{"compound": "Rb5NaO2Te", "space_group": "P4/mmm", "method": "SevenNet-l3i5 (machine-learned potential)", "enthalpy of formation [eV/atom]": -1.02}
{"compound": "CaAl3Ge", "space_group": "Cm", "method": "hybrid DFT (HSE06)", "remark": "doubtful: it includes the strain energy of another functional's geometry", "enthalpy of formation [eV/atom]": -0.24}
{"compound": "M-YTaO₄", "space_group": "C2/c", "method": "DFT (r2SCAN)", "enthalpy of formation [eV/atom]": -3.56, "lab value": "formation enthalpy -2067 kJ/mol (powder, 298 K, oxide melt solution calorimetry)"}
{"compound": "Ca₄Ni", "space_group": "Pm-3m", "method": "LAK", "enthalpy of formation [eV/atom]": 0.04}
{"compound": "Sc₃Cu₂Zn₃", "space_group": "P-62m", "method": "TM", "remark": "doubtful: it includes the strain energy of another functional's geometry", "enthalpy of formation [eV/atom]": -0.22}
{"compound": "BaWF₆", "space_group": "R-3m", "method": "DFT (PBEsol)", "remark": "doubtful: it relaxed to a cell whose proportions differ from the given one's by over 8%", "enthalpy of formation [eV/atom]": -2.87}
{"compound": "ordered In₀.₅Ga₀.₅S", "space_group": "I4/mcm", "method": "hybrid DFT (HSE06)", "enthalpy of formation [eV/atom]": -0.68}
{"compound": "SrMgCd₂Zn₂", "space_group": "P-3m1", "method": "PET-OMAD-S (machine-learned potential)", "enthalpy of formation [eV/atom]": -0.21}